Calculated properties

Formula  Symmetry  System  experiment  Method  Remark  Result
monoclinic RuTa$_3$  P2$_1$/m, no. 11  -  -  r2SCAN meta-GGA  -  cell volume per atom 16.9 Å³/atom
rhombohedral Cd$_2$SnGeS$_6$  R3, no. 146  -  -  HSE12s  -  calculated direct band gap 1.544 eV
orthorhombic ordered BeS$_{0.5}$Te$_{0.5}$  Pmc2$_1$, no. 26  -  -  r²SCAN50  -  calculated direct band gap 5.304 eV
rhombohedral WRu$_4$NiAl$_2$  R-3m, no. 166  -  -  HSEsol  -  electronic density of states near the Fermi level (within about 0.2 eV) 0.457 states/eV per atom
C10H2I2O2S2  P21/c  at 6 GPa  -  r²SCAN+D4  -  harmonic average of the effective mass of holes over crystal directions 2.282 m0
trigonal MgMnTeO$_6$  P312, no. 149  -  -  DFT (PBEsol)  not the ground state; without LO-TO splitting  highest phonon wavenumber at q = 0 (without LO–TO splitting) 674 cm⁻¹
Ga5Al3Te3Se5  P3m1  at 2 GPa  -  GW (G0W0@r²SCAN)  -  calculated direct band gap 1.788 eV
Ni2CuAl  P4/mmm  -  -  PBEsol+DMFT  -  largest long-lived d-shell local moment in the paramagnetic state 0.039 μB; largest unscreened (instantaneous) d-shell local moment 0.960 μB; ratio of the quasiparticle effective mass to the band mass 1.224
In3As2Sb  P-3m1  -1.2% uniaxial strain along [0001]  -  DFT (PBEsol)  -  cell volume per atom 24.2 Å³/atom
orthorhombic VNi$_3$Se$_4$  Imm2, no. 44  -  -  r2SCAN meta-GGA  doubtful: the cells may be in different spin or electronic states, so their differences needn't come from the stated change  electronic density of states near the Fermi level (within about 0.4 eV) 0.707 states/eV per atom; relative energy vs. P-43m ordering 49.86 meV/atom
monoclinic AlGaV$_2$O$_8$  Cm, no. 8  on the lattice of AlGaNb2O8  -  HSE06 hybrid DFT  -  calculated E$_g$ 3.51 eV
LiNi2Al  P4/mmm  -  -  r2SCAN meta-GGA  -  electronic density of states near the Fermi level (within about 0.2 eV) 0.401 states/eV per atom; ⟨v$_F$⟩ 4.794 10⁵ m/s
cubic cesium fluorosilicate  Fm-3m, no. 225  -  -  evGW@r²SCAN  -  calculated E$_g$ 12.36 eV
tetragonal silicon disulfide  -  -  volume = 21.34 Å³/atom (diffraction)  PBEsol+D3(BJ)  -  cell volume per atom 20.2 Å³/atom
orthorhombic tin(II) telluride  Pnma, no. 62  +2.4% biaxial strain in the (100) plane  unstrained SnTe (NaCl type, Fm-3m): band gap = 0.3 eV  rev-vdW-DF2  -  calculated E$_g$ 0.42 eV
trigonal HgZn$_2$S$_2$Se  P3m1, no. 156  -  -  DFT (PBEsol)  -  isotropic shear modulus μ (Hill approximation) 23.30 GPa; Hill-averaged Young's modulus 62.44 GPa; elastic stiffness constant C$_{11}$ 96.84 GPa; elastic stiffness constant C$_{12}$ 44.28 GPa; elastic stiffness constant C$_{13}$ 45.33 GPa; elastic stiffness constant C$_{33}$ 126.4 GPa
monoclinic Hf$_2$TiSe$_3$Te$_3$  Cm, no. 8  -  -  HSE06 hybrid DFT  doubtful: it includes the strain energy of another functional's geometry  heat of formation -1.19 eV atom⁻¹
tetragonal lead orthogermanate  I4/mmm, no. 139  on the lattice of Ca2GeO4  -  DD-RSH-CAM  -  strong optical absorption onset E$_{onset}$ at 10 μm⁻¹ 3.552 eV; reflectivity at 589 nm 18.75 %; optical constant n at 589 nm 2.528; optical constant k at λ = 589 nm 0.000; optical constant n at 193 nm 2.758; optical constant k at λ = 193 nm 0.942
monoclinic Pt$_2$Co$_3$Ni$_2$Al$_7$  P2/m, no. 10  -  -  DFT (PBEsol)  -  net magnetic moment μ 0.12 μ_B/atom
AlVO4  Cmcm  -  -  HSE06 hybrid DFT  -  calculated E$_g$ 4.71 eV
BaSrRhH5  Imm2  +1.2% uniaxial strain along [100]  -  HSE06 hybrid DFT  -  E$_{strain}$ 0.235 meV/atom; uniaxial stress σ (positive in tension) 0.564 GPa
rhombohedral Pd$_2$S$_3$  R-3m, no. 166  at 4.5 GPa  -  N12  -  calculated E$_g$ 0.00 eV
orthorhombic Ti$_2$NbCo$_3$  Amm2, no. 38  -  -  DFT (PBEsol)  -  heat of formation 0.05 eV atom⁻¹
rhombohedral antimony(III) telluride  R-3c, no. 167  -  Sb2Te3 (rhombohedral layered tetradymite type, R-3m): highest zone-centre phonon = 165.3 cm⁻¹ (single crystal, 300 K, Raman spectroscopy)  DFT (PBEsol)  without LO-TO splitting  highest phonon wavenumber at q = 0 (without LO–TO splitting) 151 cm⁻¹
rhombohedral ordered AlAs$_{0.75}$Sb$_{0.25}$  R3m, no. 160  +2% uniaxial strain along [0001], other dimensions held  -  HSE06 hybrid DFT  -  nearest-neighbor distance averaged over all atoms 2.506 Å; minimum distance from As to its nearest neighbors 2.488 Å; distance from As to its farthest first-shell neighbor 2.504 Å
tetragonal NaCuBi$_2$O$_2$S$_2$  P-4m2, no. 115  -  -  r²SCAN+D3(BJ)  -  theoretical density 7.421 g/cc; nearest-neighbor distance averaged over all atoms 2.418 Å; unit-cell parameter a 3.938 Å; unit-cell parameter c 8.667 Å; ⟨d⟩ from the Na site to its 4 NNs 2.510 Å
orthorhombic Rh$_3$CuAl$_4$  Pmmm, no. 47  -  -  r2SCAN meta-GGA  -  unit-cell parameter a 2.951 Å; unit cell dimension b 4.219 Å; unit-cell parameter c 8.471 Å; theoretical density 7.561 g/cc; nearest-neighbor distance averaged over all atoms 2.574 Å
orthorhombic ZrAl$_2$N  Cmmm, no. 65  -  -  r2SCAN meta-GGA  -  Debye temperature from elastic constants 539.7 K
orthorhombic Rb$_2$Ag$_2$HfS$_4$  C222, no. 21  -  -  rMS-RPBEl  -  cell volume per atom 29.6 Å³/atom
orthorhombic MgHg$_2$SSe$_2$  Cmc2$_1$, no. 36  -  -  DFT-LDA  -  cell volume per atom 26.1 Å³/atom
tetragonal SrPbSn$_2$O$_6$  I-42m, no. 121  +3% biaxial strain in the (100) plane, other dimensions held  -  DFT (PBEsol)  -  harmonic average of the effective mass of holes over crystal directions 1.366 m0; optical transition energy (median) 6.018 eV; E$_{strain}$ 24.34 meV/atom; mean biaxial stress (tension positive) 9.351 GPa
monoclinic In$_3$GaAl$_2$As$_6$  Cm, no. 8  -  -  DFT (PBEsol)  -  cell volume per atom 25.4 Å³/atom